Simulation summary

We ran PBEsol on ordered Mg₀.₂Zn₀.₈O in I4̄m2 and found that its calculated Eg (direct) is 0.994 eV. Measurements on Mg0.2Zn0.8O (alloy, Fm-3m) find a smallest direct gap of 4.73 eV (film, abstract says band gap).

We ran MACE-MPA-0 (machine-learned potential) on ZrTaSi₂ in R3̄m and found that its Hill-averaged shear modulus GH is 76.92 GPa, its polycrystalline Young's modulus (Hill) is 192.2 GPa, its elastic stiffness c11 is 220.2 GPa, its elastic stiffness c12 is 53.75 GPa, its elastic stiffness c13 is 102.8 GPa and its elastic stiffness c33 is 194.5 GPa.